First-principles data

rev-vdW-DF2 predicts that Tl2AlF5 (I4mm, tetragonal) has a volume of 20 Å^3/atom. In experiments on Tl2AlF5 (Cmcm), the volume is 19.32 Å³/atom (diffraction).
MACE-MPA-0 (machine-learned potential) predicts that Zr2TaNb2Fe (C2/m, monoclinic) has a volume of 19 Å^3/atom.
EAM (force field) predicts that Ta3Pd (Pm-3n, cubic) has a volume of 18 Å^3/atom.
DFT (PBEsol) gives disodium oxide (P42/mnm, tetragonal) a volume of 17 Å^3/atom. As measured, Na2O (Fm-3m) has a volume of 14.25 Å³/atom (diffraction).
DFT (PBEsol) gives orthorhombic antiperovskite Ba3GeO a volume of 30 Å^3/atom.
PET-OMat-S (machine-learned potential) predicts that AlN (Fm-3m) has a volume of 8 Å^3/atom. Experiment gives AlN (P63mc) a volume of 10.43 Å³/atom (diffraction).
HSE06 hybrid DFT predicts that Co2Rh3NiAl6 (Immm) has a volume of 12 Å^3/atom.
HSE06 hybrid DFT predicts that Cs2YbBr3Cl (Immm, orthorhombic) has a volume of 40 Å^3/atom.
PET-OMat-S (machine-learned potential) predicts that Li6NCl3 (P-3m1) has a volume of 15 Å^3/atom.
BEEF-vdW predicts that InBSb2 (P3m1) has a volume of 27 Å^3/atom.
DFT (PBEsol) predicts that KHgSe (C2/m, monoclinic) has a volume of 30 Å^3/atom.
r2SCAN meta-GGA gives Sr2Zn6Ga3 (P-62m, hexagonal) a volume of 20 Å^3/atom.
DFT (PBEsol) predicts that V5Ni (Cmmm, orthorhombic) has a volume of 12 Å^3/atom.
PET-OMAD-S (machine-learned potential) gives Au6Si (R-3, rhombohedral) a volume of 17 Å^3/atom.
r2SCAN meta-GGA gives Fe2Co5Si (Pbam, orthorhombic) a volume of 11 Å^3/atom.
r2SCAN meta-GGA predicts that SrScAgTe3 (P21/m) has a volume of 30 Å^3/atom.